Computed values

We ran BEEF-vdW on AuSnBi (I4mm) (remark: doubtful) and found that its Fermi velocity averaged over the Fermi surface is 8.505 10⁵ m/s.

When Cs3KRb2O6 (Imm2) (+2.4% biaxial strain in the (001) plane) is calculated with vdW-DF-C09, the calculated band gap E$_{g}$ is 1.57 eV.

Measurements on SiO2 (P41212) find a volume of 14.27 Å³/atom (296 K, diffraction). We ran MACE-MPA-0+D3(BJ) (machine-learned potential) on alpha-cristobalite silicon dioxide (P4$_{1}$2$_{1}$2, tetragonal) and found that its V/N is 14.0 Å3/atom.

When magnesium nickel gallium oxide (MgNiGaO$_{4}$) (Imma, orthorhombic) (biaxially strained by +1% in the (100) plane, cell otherwise fixed) is calculated with BEEF-vdW, the density of electronic states g(E) within roughly 0.4 eV on either side of the Fermi level is 0.196 states/eV per atom, the DOS spin polarization near E$_{F}$ is 80.83 % and the max. atomic spin moment m$_{s}$ is 0.773 μB.

We ran vdW-DF2 on Hf5CrN6 (C2/m) (remark: not the ground state) and found that its density of electronic states g(E) within roughly 0.4 eV on either side of the Fermi level is 0.377 states/eV per atom, its DOS spin polarization near E$_{F}$ is -2.09 % and its max. atomic spin moment m$_{s}$ is 1.919 μB.

When Nb$_{2}$Pd intermetallic (Fmmm, orthorhombic) is calculated with DFT-r2SCAN, the density of electronic states g(E) within roughly 0.2 eV on either side of the Fermi level is 0.688 states/eV per atom, the Fermi velocity averaged over the Fermi surface is 5.094 10⁵ m/s, the Hill-averaged shear modulus G$_{H}$ is 65.93 GPa, the isotropic Young's modulus in the Voigt–Reuss–Hill (VRH) scheme is 177.6 GPa, the polycrystalline Poisson's ratio ν (Hill average) is 0.347 and the longitudinal acoustic velocity (polycrystalline average) is 5.397 km/s.

We ran DFT-HSE06 on orthorhombic Sr2HgAsSb (Cmc21) (under biaxial strain of +0.5% in the (001) plane) and found that its V/N is 31.5 Å3/atom.

When manganese iron magnesium nitride (MnFe$_{2}$MgN) (P4/mmm, tetragonal) is calculated with MACE-MPA-0 (machine-learned potential), the Hill-averaged shear modulus G$_{H}$ is 73.82 GPa, the isotropic Young's modulus in the Voigt–Reuss–Hill (VRH) scheme is 186.7 GPa, the C$_{11}$ is 255.4 GPa, the C$_{12}$ is 106.5 GPa, the C$_{13}$ is 61.62 GPa and the C$_{33}$ is 228.8 GPa.

We ran DFT-HSE06 on BaBiNaO$_{6}$Ti (F$\bar{4}$3m, cubic) (biaxially strained by +1% in the (001) plane, cell otherwise fixed) (remark: doubtful: two programs disagree under PBEsol) and found that its calculated band gap E$_{g}$ is 2.15 eV.

Measurements on unstrained Ti (P63/mmc) find a volume of 17.64 Å³/atom (diffraction). We ran PET-OMat-S (machine-learned potential) on Ti (P6/mmm) (+0.5% uniaxial strain along [0001]) and found that its V/N is 17.2 Å3/atom.

When iron cobalt boride (FeCo$_{2}$B$_{4}$) (Immm, orthorhombic) is calculated with PET-OMat-S (machine-learned potential), the Hill-averaged shear modulus G$_{H}$ is 126.0 GPa, the isotropic Young's modulus in the Voigt–Reuss–Hill (VRH) scheme is 329.1 GPa, the polycrystalline Poisson's ratio ν (Hill average) is 0.306, the longitudinal acoustic velocity (polycrystalline average) is 8.166 km/s, the transverse acoustic velocity v$_{T}$ in polycrystalline form is 4.317 km/s and the elastic-constant Debye temperature T$_{D}$ is 730.4 K.

When indium titanium oxide (In$_{2}$Ti$_{2}$O$_{7}$) (C2/m, monoclinic) is calculated with SCAN+rVV10, the calculated direct band gap is 3.749 eV.

When CaCu$_{4}$In intermetallic (F$\bar{4}$3m, cubic) (at 6 GPa) is calculated with DFT-r2SCAN, the density of electronic states g(E) within roughly 0.2 eV on either side of the Fermi level is 0.421 states/eV per atom.

When CaLi$_{2}$Mg$_{2}$N$_{6}$Si$_{2}$Sr (C2, monoclinic) is calculated with DFT-HSE06, the calculated direct band gap is 4.546 eV and the directionally averaged hole effective mass (harmonic mean) is 1.285 m_0.

When Ca2TiRh3 (R-3m) is calculated with OFR2, the density of electronic states g(E) within roughly 0.2 eV on either side of the Fermi level is 0.803 states/eV per atom.

We ran DFT-r2SCAN on Lu$_{2}$S$_{2}$Te (Immm, orthorhombic) and found that its heat of formation is -2.08 eV/atom.

We ran PET-OMat-S (machine-learned potential) on Mo3Co2NiSi3 (P3m1) (+2% uniaxial strain along [1-100], other dimensions held) and found that its total energy per atom referenced to zero strain is 3.605 meV per atom and its σ$_{uniaxial}$ (tensile > 0) is 4.002 GPa.

When Hg$_{2}$SSe$_{3}$Zn$_{2}$ (Pm, monoclinic) is calculated with DFT-PBEsol, the heat of formation is -0.43 eV/atom.

We ran DFT-HSE06 on barium tungsten oxide (Ba$_{2}$WO$_{5}$) (Pnma, orthorhombic) (strained +2.25% in shear between [001] and [100]) and found that its mean nearest-neighbour distance is 2.087 Å, its shortest Ba–neighbor distance in the first coordination shell is 2.582 Å and its d$_{max}$ from Ba to its first coordination shell is 3.004 Å.

When Mo$_{2}$S$_{5}$Te$_{3}$W$_{2}$ (P3m1, trigonal) (-2.4% axial strain in the [11$\bar{2}$0] direction) is calculated with rev-vdW-DF2 (remark: doubtful: the gap is so narrow that the bands may be inverted), the electron band mass is 0.65 m_0.

When As$_{3}$B$_{2}$In$_{2}$P (Cm, monoclinic) ((010) in-plane biaxial strain of -1.5%) is calculated with GAM, the total energy per atom referenced to zero strain is 5.061 meV per atom and the average in-plane stress (σ$_{xx}$ + σ$_{yy}$)/2 (tensile > 0) is -2.594 GPa.

When sodium iridium bromide (Na$_{2}$IrBr$_{6}$) (Fm$\bar{3}$m, cubic) is calculated with DFT-r2SCAN, the crystallographic density D$_{x}$ is 4.587 g/cc, the mean nearest-neighbour distance is 2.716 Å, the cell length a is 10.13 Å and the mean distance between the sodium site and the 12 closest atoms is 3.582 Å.

When stibivanite-2M (O$_{5}$Sb$_{2}$V) (non-spin-polarized) is calculated with HSEsol, the calculated band gap E$_{g}$ is 0.00 eV.

When BaRu$_{2}$Ga$_{5}$ intermetallic (Immm, orthorhombic) is calculated with DFT-r2SCAN, the heat of formation is -0.38 eV/atom.